* C5A3 (Ca$_5$Al$_6$O$_{14}$), start: r²SCAN: G0W0 from r²SCAN lowest direct QP gap from one-shot GW starting from r2SCAN 7.23 eV, r2SCAN-based G0W0 direct–fundamental gap difference 0.02 eV
* BaSrInSbO$_6$ (space group F-43m, #216): r2SCAN net magnetic moment μ 0.00 μ_B/atom
* Ti$_7$OsS$_{24}$ (space group Cm, #8): HSE06 calculated energy band gap 1.42 eV
* Pb$_2$SnO$_6$ (space group C2/c, #15): r2SCAN net magnetic moment μ 0.00 μ_B/atom
* SrCaPb (space group Pnma): r2SCAN atomic volume 35.7 Å³ per atom; vs measured: volume 35.84 Å³/atom (diffraction)
* Cd$_3$Zn$_2$TeSe$_4$(100) slab (space group Imm2, #44): r²SCAN+rVV10 ionization potential (IP) 5.89 eV
* TiFePt$_2$(102) slab (space group I4/mmm, #139): r2SCAN WF 4.10 eV
* ThMgIn$_2$ (space group P4/mmm, #123): r2SCAN E$_f$ -0.37 eV per atom
* Cu$_6$Zn$_3$Sn$_3$Se$_4$S$_8$ (space group Cm, #8): the study of doping limits (r²SCAN, against HSE06's band edges) E$_{CBM}$ − E$_{pin}$ for n-type doping 0.38 eV, p-type doping limit above the VBM 0.06 eV, larger of the doping-limit offsets E$_C$ − E$_{lim}$(n) and E$_{lim}$(p) − E$_V$ 0.38 eV
* Y2Hf2N3 (space group C2/m), (201) surface: r2SCAN WF 3.24 eV
* ZrP2 (space group Pnma), interstitial He: r2SCAN M$_{tot}$(host cell + one He atom) − M$_{tot}$(host cell) 0.00 μB
* MgS (space group F-43m, #216): r²SCANh calculated energy band gap 4.73 eV
* Sc$_2$BiO (space group P4/nmm, #129): r2SCAN compression modulus 94 GPa
* Sc$_4$O$_4$S$_3$ (space group Amm2, #38): r²SCAN+rVV10 E$_f$ -3.05 eV per atom
* Zr$_4$Ta$_2$C$_5$ (space group C2/m, #12): PBEsol atomic volume 13.1 Å³ per atom
* YCoGe (space group Pnma), (101) surface: r2SCAN r2SCAN molecular adsorption energy of H$_2$O -0.89 eV
* wakefieldite-(Nd) (NdVO$_4$), (100)-oriented surface: r2SCAN surface formation energy 0.60 J m-2
* Y$_3$Ag$_4$Zn$_4$ (space group Immm, #71), neutral Y vacancy: r2SCAN vacancy-induced change in total magnetic moment 0.00 μB
* ordered Mg$_{0.2}$Zn$_{0.8}$Se (space group I-4, #82): r2SCAN atomic volume 23.4 Å³ per atom
* Sc$_2$Ti$_2$O$_7$ (space group Fd-3m, #227): r2SCAN E$_f$ -3.48 eV per atom
* LaMgB$_3$O$_7$ (space group Cmme, #67), neutral O vacancy: r2SCAN vacancy-induced change in total magnetic moment 0.00 μB
* Sr3MgAu3 (space group C2/m): r2SCAN calculated energy band gap 0.00 eV
* YWN$_3$ (space group C2/c, #15), vanadium-for-W substitution: the study of a defect (r²SCAN, against HSE06's band edges) mid-gap defect formation energy in the most favourable chemical-potential limit 1.45 eV
* Ga$_4$SnSb$_2$Se (space group I-42m, #121): HSE06 E$_f$ -0.25 eV per atom
* K2Ag4S3 (space group C2/m): a learned potential, on slabs that it relaxed and DFT didn't Wulff-averaged surface energy from slabs optimized by a machine learning interatomic potential without DFT relaxation 0.43 J m-2, relative area of the predominant {hkl} family on the equilibrium crystal shape (ECS), from MLIP-optimized slabs without DFT reoptimization 35 %, equilibrium crystal shape (ECS) flatness (slabs relaxed by ML potential, not DFT) 1.433, elongation of the Wulff construction from slabs optimized with a machine learning interatomic potential but not with DFT 1.1, sphericity Ψ of the Wulff construction from slabs optimized with a machine-learned interatomic potential and not with DFT 0.91
* Cd$_3$In$_2$Se$_6$ (space group R3, #146): r²SCAN+rVV10 hydrogenic donor binding energy 20.5 meV, orbit radius of a donor electron in the hydrogenic model 35.3 Å, static relative permittivity ε$_r$ screening a point charge 9.9
* Li$_2$ReBr$_6$(0001) slab (space group P-31m, #162): r²SCAN+rVV10 ionization potential (IP) 6.77 eV
* AgBi$_5$Nb$_4$O$_{18}$ (space group Cm, #8): r²SCAN+rVV10 G 52 GPa, Young's modulus E 128 GPa
* Cu$_{16}$InAl$_{15}$Se$_{24}$S$_8$ (space group P1, #1), gap: own, wavelength: 589, thickness: 500: r²SCAN with independent particles and B3LYP's gap, at 589 nm index of refraction at λ = 589 nm (if hν is below the direct bandgap) 2.56, birefringence at 589 nm (if below the direct band gap) 0.039
* USc2Ni9 (space group R-3m): r2SCAN G 70 GPa, Young's modulus E 185 GPa
* Na3OsO4(OH)2 (space group P21/m): r2SCAN max. atomic moment 0.36 μB, magnetisation μ$_{0M}$ 0.00 T, energy change from FM to the most stable non-FM ordering -3 meV per magnetic atom
* ordered W$_{0.125}$Mo$_{0.875}$ (space group R-3m, #166): r2SCAN G 129 GPa, Young's modulus E 334 GPa